1. vanadium oxide (VO2) (No. 61): r2SCAN meta-GGA (remark: doubtful) maximum local spin moment 0.888 Bohr magnetons
2. intermetallic Sr5Ca (No. 59), titanium on the calcium site, substituted fraction x = 1/4: r2SCAN0 maximum local spin moment 1.958 Bohr magnetons
3. vanadium cadmium bromide (V2CdBr6) (No. 12): rev-vdW-DF2 maximum local spin moment 2.617 Bohr magnetons
4. trirutile Ta2VO6: r2SCAN meta-GGA (remark: not the ground state) maximum local spin moment 2.215 Bohr magnetons
5. niobium vanadium oxide (NbVO4) (No. 26): HSE06 hybrid DFT maximum local spin moment 1.617 Bohr magnetons
6. lanthanum iron aluminum oxide (La2FeAlO6) (No. 87): HSE06 hybrid DFT (remark: not the ground state) maximum local spin moment 4.146 Bohr magnetons
7. YMn2PN(100) surface (No. 63), slab thickness = 3.6 Å: HSE12s maximum local spin moment 4.127 Bohr magnetons
8. kosmochlor (NaCrSi2O6): GGA-PBEsol maximum local spin moment 2.487 Bohr magnetons; vs experiment: ordered moment = 2.3 μB (for Cr)
9. sodium ruthenium fluoride (Na2RuF6) (No. 162): HSE06 hybrid DFT maximum local spin moment 1.664 Bohr magnetons
10. strontium calcium selenide (SrCa5Se6) (No. 12), arsenic on the selenium site (site 1 of 2), substituted fraction x = 1/18: HSE06 hybrid DFT (remark: doubtful: differences from other cells or methods may come from unequal k-meshes, smearings or other settings) maximum local spin moment 0.570 Bohr magnetons
11. potassium lithium rhodium fluoride (KLiRhF6) (No. 149), (11-20) slab, slab thickness = 10.5 Å: GGA-PBEsol maximum local spin moment 0.604 Bohr magnetons
12. Cr2Si2O7 (No. 12): GAM (remark: not the ground state) maximum local spin moment 3.003 Bohr magnetons
13. intermetallic V4MnIr5 (No. 123): PBEsol+SOC (remark: doubtful) maximum local spin moment 1.057 Bohr magnetons
14. zinc molybdenum fluoride (ZnMoF6) (No. 12): HSE06 hybrid DFT maximum local spin moment 1.275 Bohr magnetons
15. Mn2GeSe4(101) surface (No. 121), slab thickness = 5.1 Å: MGGAC (remark: not the ground state) maximum local spin moment 4.479 Bohr magnetons
16. lithium osmium oxide (Li3OsO4) (No. 12), (010) slab, slab thickness = 5.8 Å: N12 (remark: not the ground state) maximum local spin moment 1.843 Bohr magnetons
17. magnesium vanadium oxide (Mg5VO6) (No. 12): HSE06 hybrid DFT maximum local spin moment 2.631 Bohr magnetons
18. sodium chromium selenide (NaCrSe2) (No. 160), (11-20) slab, slab thickness = 9.3 Å: r2SCAN+rVV10 maximum local spin moment 3.128 Bohr magnetons
19. Mg2VI6 (C2/m), sheet, 2 layers: EV93 maximum local spin moment 2.639 Bohr magnetons
20. Sr2FeO3F (No. 107): mTASK maximum local spin moment 4.076 Bohr magnetons
21. cobalt rhodium fluoride (CoRhF6) (No. 148): r2SCAN meta-GGA maximum local spin moment 2.990 Bohr magnetons
22. Sc2C3N6 (R-3c), Ti substituting for Sc, 1 in 8: r2SCAN+rVV10 (remark: doubtful: the run may have ended in a false, metastable or unconverged electronic or spin state) maximum local spin moment 0.714 Bohr magnetons
23. strontium ruthenium oxide (Sr4RuO6) (No. 167): HSE06 hybrid DFT maximum local spin moment 1.577 Bohr magnetons
24. intermetallic Nb3Fe (No. 123): r2SCAN meta-GGA (remark: doubtful) maximum local spin moment 2.516 Bohr magnetons